Calculated properties

When FeGa (R-3m) is measured, the volume is 13.33 Å³/atom (diffraction).
Task: estimate the PET-OMat-S (machine-learned potential) result for cubic FeGa (No. 221).
Answer: atomic volume 12.1 Å3/atom

Q: What does PET-MAD-S 1.6 (machine-learned potential) give for tetragonal NaBe4As3 (No. 123)?
A: The heat of formation is -0.30 eV per atom.

Q: What does r2SCAN+D3(BJ) give for orthorhombic InAsS3 (No. 36)?
A: The heat of formation is -0.50 eV per atom.

Task: estimate the PET-OMat-S (machine-learned potential) result for hexagonal Hf4Al3 (No. 191).
Answer: atomic volume 19.2 Å3/atom

Task: estimate the PBEsol result for rhombohedral Sc2InAl2N5 (No. 166) ((0001) biaxial strain, ε = -1.2%).
Answer: minimum optical phonon frequency ω_min at the Γ point (imaginary modes negative) 100.8 cm-1, mean phonon thermal conductivity κ_ph at a temperature of 300 K 14.06 W/(m·K), κ_lat ⊥ c at room temperature 17.39 W/(m·K), c-axis lattice thermal conductivity at room temperature 7.401 W/(m·K) and isotropic average of the lattice thermal conductivity tensor at room temperature in the absence of isotopic disorder 14.07 W/(m·K)

Q: What does HISS give for cubic Ga3Sn (No. 221)?
A: The theoretical band gap is 0.00 eV.

Task: estimate the r2SCAN result for tetragonal Ta2W2Cu (No. 139) (remark: without LO-TO splitting).
Answer: highest optical phonon frequency at Γ 202 cm-1

Task: estimate the PET-OMat-S (machine-learned potential) result for Zr4TiCu (P4/mmm).
Answer: bulk modulus B_0 94 GPa

Task: estimate the r2SCAN result for Li4Mg2Cd2Bi3Sb (Fmm2).
Answer: theoretical band gap 0.51 eV

Task: estimate the PBEsol result for orthorhombic K2PdO2 (No. 71).
Answer: average ε_∞ 4.335 and directionally averaged long-wavelength refractive index 2.082

Task: estimate the r2SCAN+SOC result for monoclinic Ag2HgGeSe3Te (No. 8).
Answer: theoretical band gap 0.00 eV

Q: What does LAK give for hexagonal YTeF (No. 187)?
A: The atomic volume is 21.8 Å3/atom.